{"formula": "vanadium phosphide", "sg": "I4₁md, no. 109", "xc": "MS2", "volume per atom [Å³ per atom]": 13.3, "expt.": "VP (P63/mmc): volume = 13.62 Å³/atom (diffraction)"}
{"formula": "SrBi₂In₂O₇", "sg": "R32, no. 155", "xc": "r2SCAN", "mh* (harmonic average over directions) [m0]": 2.613}
{"formula": "Sn2Sb2Te5", "sg": "P-3m1", "xc": "mBEEF", "conduction-band effective mass [m0]": 0.09}
{"formula": "LaWN2", "sg": "P4/mmm", "xc": "PBEsol", "volume per atom [Å³ per atom]": 14.0}
{"formula": "V₃Mo₅", "sg": "P4/mmm, no. 123", "xc": "BLYP", "near-Fermi-level density of states (DOS, window half-width ≈ 0.2 eV) [states/eV per atom]": 0.610}
{"formula": "Mg4ZnS5", "sg": "R3m", "xc": "PBEsol", "remark": "without LO-TO splitting", "maximum zone-center phonon frequency (no LO-TO splitting) [cm^-1]": 410}
{"formula": "V4C3", "sg": "Cmmm", "xc": "PET-MAD-S 1.6 (machine-learned potential)", "polycrystalline shear modulus in the Voigt-Reuss-Hill approximation [GPa]": 151.1, "E_Hill [GPa]": 372.4, "ν (Hill average)": 0.233, "vL (polycrystal) [km s⁻¹]": 8.660, "transverse wave speed cT in a polycrystalline solid [km s⁻¹]": 5.112, "Debye temperature ΘD from the average sound velocity [K]": 786.9}
{"formula": "TaMoRhPt", "sg": "Pmmm, no. 47", "xc": "BEEF-vdW", "E_form [eV atom⁻¹]": -0.44}
{"formula": "KMgPCl₆", "sg": "P312, no. 149", "case": "+3.6% equibiaxial strain in (101̄0), other strain components zero", "xc": "PBEsol", "strain energy per atom [meV per atom]": 7.881, "average in-plane normal stress (+ tensile, − compressive) [GPa]": 1.177}
{"formula": "AuSn₂Sb", "sg": "R3̄m, no. 166", "xc": "PBEsol", "near-Fermi-level density of states (DOS, window half-width ≈ 0.2 eV) [states/eV per atom]": 0.473, "average electron speed at the Fermi level [10⁵ m/s]": 9.253}
{"formula": "Ti₂NbSn", "sg": "Fm3̄m, no. 225", "xc": "PBEsol", "c44 [GPa]": 53.68, "ħω_p (directional average) [eV]": 3.789, "directionally averaged resistivity–mean free path product [10⁻¹⁶ Ω m²]": 11.88, "ν (Hill average)": 0.366, "vL (polycrystal) [km s⁻¹]": 5.238, "transverse wave speed cT in a polycrystalline solid [km s⁻¹]": 2.408}
{"formula": "CdZn₃O₄", "sg": "P4̄m2, no. 115", "xc": "r2SCAN", "mh* (harmonic average over directions) [m0]": 0.387}
{"formula": "Cu2HgZrSe2Te2", "sg": "Fmm2", "case": "+2% biaxial strain in the (100) plane", "xc": "LDA", "calculated lowest direct bandgap [eV]": 0.430}
{"formula": "magnesium acetylide", "sg": "P4₂/mnm, no. 136", "case": "ε_biax = -0.5% in the (001) plane", "xc": "r2SCAN", "volume per atom [Å³ per atom]": 12.7}
{"formula": "Al₃P₂As", "sg": "C222, no. 21", "xc": "PBEsol", "calculated electronic band gap [eV]": 1.22}
{"formula": "SnPbSi₂CGe₃", "sg": "Cm, no. 8", "xc": "r2SCAN", "volume per atom [Å³ per atom]": 22.1}